Calculated properties

[r2SCAN+rVV10] lithium silver telluride (LiAgTe6) (P1), (10-1) surface (remark: may be polar): specific surface energy = 0.35 J/m2
[r2SCAN] fluorite-type purple plague(331): WF = 4.48 eV
[strained cells' levels (r2SCAN, without spin-orbit coupling)] Ag1 Au1 Si1 Te4 Zn1 (I-4), temperature: 300, bands: hse06, carriers: electrons, doping: 19: deformation potential constant E_1 for electrons = 6.3 eV
[HSE06] platinum vanadium oxide (Pt2VO6) (C2/m), temperature: 300: 4ph share of the total scattering rate of heat-carrying phonons at room temperature (HSE06 phonon BTE) = 4.4 %, HSE06 BTE mean free path Λ_50 at 50% thermal conductivity accumulation at room temperature = 104.0 nm
[r2SCAN+U] iron oxide (Fe3O5) (C2/c): density = 4.99 g/cm^3, decomposition energy (negative if stable) = 88 meV per atom, DOS at E_F = 0.01 per eV per atom
[r2SCAN] scandium tungsten oxide (Sc6WO12) (R-3): density = 3.84 g/cm^3, energy of cohesion = 6.72 eV/atom
[Boltzmann equation in the hybrid HSE06] Ga4 P4 S1 Zn1 (R3m), temperature: 300: HSE06-BTE ⟨κ_l⟩ at room temperature = 36.96 W/mK, LTC in the most thermally resistive direction at room temperature from the phonon Boltzmann equation at the HSE06 level = 31.70 W/mK, ratio of κ_L along the most conductive direction to that along the least conductive at room temperature (Boltzmann transport, HSE06) = 1.25, average phonon broadening relative to mode frequency at room temperature from the BTE with the HSE06 hybrid functional = 0.80 %, κ_C/(κ_P + κ_C) at room temperature (phonon BTE, HSE06) = 0.26 %
[r2SCAN] sodium cadmium tin oxide (Na2Cd3SnO6) (Fddd), temperature: 300: lattice thermal conductivity along [001] at room temperature obtained by solving the BTE with r2SCAN force constants = 2.20 W/mK
[strained cells' levels (r2SCAN, without spin-orbit coupling)] SnSb2Te4 (R-3m), temperature: 600, bands: hse06, carriers: holes, doping: 19: deformation potential E_def of the valence band = 5.9 eV
[linear response in r2SCAN] neodymium magnesium oxide (Nd2MgO3) (Immm), spin-orbit: if heavy: EPC constant λ (r2SCAN, SOC-corrected where applicable) = 0.32
[r2SCAN] intermetallic CsK4Ba (P-3m1): net spin moment = 0.00 Bohr magnetons per atom
[r2SCAN+D4] C1 F2 Mo2 (P-3m1): shear modulus = 53 GPa, E = 135 GPa
[r2SCAN] intermetallic TiV2Mo6(10-10) (P-31m): specific surface energy = 2.85 J/m2
[an independent-particle absorption spectrum (r2SCAN, shifted to HSE06's gap)] inverse trirutile V2WO6: Δn(ω→0) in the IPA = 0.074, polarization anisotropy of the absorption onset = 0.10 eV, zero-frequency IPA refractive index n(0) = 2.78, independent-particle electronic dielectric constant = 7.74, maximum theoretical power conversion efficiency (PCE) of a solar absorber layer 50 nm thick = 12.9 %, calculated blueshift of the optical absorption onset from the electronic band gap = 0.08 eV
[r2SCAN+rVV10] As1 Cs3 Te3(100) (P213): specific surface energy = 0.19 J/m2
[strained cells' stresses (r2SCAN+rVV10)] Ge1 Sn1 Te2 (R3m), temperature: 600, bands: hse06, carriers: holes, doping: 19: longitudinal elastic constant c_l (input to AMSET) = 64 GPa
[r2SCAN, from the optical spectrum] 1T-TaSe2 (P-3m1): plasma frequency of the Drude term = 4.51 eV; vs experiment: TaSe2 (P63/mmc): plasma energy 0.746 eV (single crystal, along c, polarised reflectivity)
[HSE06] Li3 Ni4 Sb7 Sc4 Zn3 (Imm2): calculated electronic band gap = 0.21 eV
[r2SCAN+rVV10] As1 Cu1 Li1 P3 (P21): formation energy = -0.27 eV/atom
[r2SCAN] As1 Ga1 Ge4 (P3m1): V/N = 22.9 Å³ per atom
[HSEsol] barium aluminum selenide (BaAl4Se7) (Pc) (remark: without LO-TO splitting): highest Γ-point phonon frequency = 442 cm⁻¹
[Meep, on r2SCAN] tungsten iron boride (WFe2B2) (Cmmm): dense-line contrast of the mask = 93.7 %, best focus (BF) difference between two pitches on the photomask = 6.9 nm
[r2SCAN] Ta2N (ditantalum nitride) (Pnnm): density = 15.70 g/cm^3, energy of cohesion = 7.90 eV/atom, DOS at E_F = 0.392 per eV per atom; vs experiment: Ta2N (P63/mmc): cohesive energy 7.98 eV per atom (atomization enthalpy at 298 K, thermochemical cycle); Ta2N (hexagonal, P63/mmc): density 15.86 g/cm³ (theoretical (X-ray) density)
[r2SCAN's bands fitted to HSE06's (with spin-orbit coupling)] magnesium mercury sulfide (Mg2HgS3) (Fdd2): energy gap E_g of the band structure used, at the HSE06+SOC level = 2.74 eV